Pd₅Ti₃ [P4/mmm, no. 123], under biaxial strain of +1.6% in the (110) plane / r²SCAN / V/N 15.6 A^3/atom
PbHgAg₂S₂Te₂ [Fmm2, no. 42] / LDA / V/N 28.1 A^3/atom
rock-salt InSe [Fm3̄m, no. 225], uniaxial strain ε = +3% along [001] / PET-OMAD-S (machine-learned potential) / V/N 24.8 A^3/atom
AlGa₄N₄As [I4̄m2, no. 119] / PBEsol / V/N 13.0 A^3/atom
MoNb2CN2 [I4/mmm] / r²SCAN / V/N 10.7 A^3/atom
MgO [P6₃/m, no. 176] / PBEsol / V/N 14.3 A^3/atom [measured: MgO (Fm-3m): volume = 9.35 Å³/atom (300 K, diffraction)]
InLaS₃ [Pnma, no. 62] / PBEsol / V/N 22.8 A^3/atom
delta-PbCsI₃ / r²SCAN / V/N 46.6 A^3/atom [measured: volume = 44.51 Å³/atom (295 K, diffraction)]
Pb₂SSe [P4̄m2, no. 115] / HSE12 / V/N 38.0 A^3/atom
Au₃Pt₂ [R3̄m, no. 166] / OFR2 / V/N 16.2 A^3/atom
NaLiCdO2 [P3m1] / MACE-MPA-0 (machine-learned potential) / V/N 12.9 A^3/atom
CaLaCu2As2 [P-3m1] / PBEsol / V/N 20.1 A^3/atom
Sr₂SI₂ [R3̄m, no. 166] / vdW-DF-cx / V/N 36.3 A^3/atom
Ga₂Cu₂O₅ [R3m, no. 160] / r²SCAN+D3(BJ) / V/N 10.7 A^3/atom
TaWRu4Ag2 [C2/m] / PBEsol / V/N 14.7 A^3/atom
Zn₄MgS₄Se [R3m, no. 160], under biaxial strain of +2% in the (0001) plane / SOGGA / V/N 20.8 A^3/atom
ZnCdGeSe₄ [I4̄, no. 82], uniaxial strain ε = +1.2% along [100] / PBEsol / V/N 24.8 A^3/atom
2H-CuYO₂ [P6₃/mmc, no. 194], uniaxial strain ε = -0.8% along [0001] / HSE06 / V/N 15.3 A^3/atom
PdRuSi₂ [Fm3̄m, no. 225] / SCAN / V/N 13.0 A^3/atom
γ-TiAl [P4/mmm] / AM05 / V/N 15.8 A^3/atom
In₂HgTe₄ [P4̄2m, no. 111] / mBEEF / V/N 36.9 A^3/atom [measured: In2HgTe4 (I-4): volume = 33.81 Å³/atom (diffraction)]
PdTiGe [P6₃/mmc, no. 194] / LDA / V/N 14.7 A^3/atom [measured: PdTiGe (P-62m): volume = 15.52 Å³/atom (293 K, diffraction)]
Sr2AsBr [R-3m], +1.2% biaxial strain in the (0001) plane / PET-OMAD-S (machine-learned potential) / V/N 32.4 A^3/atom
SnTaSe₂ [P6̄m2, no. 187], uniaxial strain ε = -2.25% along [11̄00] / MACE-MPA-0 (machine-learned potential) / V/N 23.8 A^3/atom
SnCdCuAgSeS₃ [P1, no. 1], under biaxial strain of -1.5% in the (010) plane / HSE06 / V/N 23.6 A^3/atom
B₃AlPSb₃ [R3m, no. 160] / r²SCAN / V/N 18.8 A^3/atom
antifluorite Mg₂C, under biaxial strain of -1.5% in the (001) plane / vdW-DF3-opt1 / V/N 12.8 A^3/atom
In₃Hg₂CdSb₃O₃ [Cm, no. 8] / HSE06 / V/N 30.7 A^3/atom
AuPt [P4/mmm, no. 123], 3/3 superlattice / EAM (force field) / V/N 16.1 A^3/atom
SnHgAgCuSe₄ [I4̄, no. 82] / HSE06 / V/N 26.5 A^3/atom
V₂Zr [I4/mmm, no. 139] / SCAN+rVV10 / V/N 16.4 A^3/atom [measured: V2Zr (Fd-3m): volume = 17.15 Å³/atom (diffraction)]
GaS₂ [P1, no. 1] / PET-OMAD-S (machine-learned potential) / V/N 21.7 A^3/atom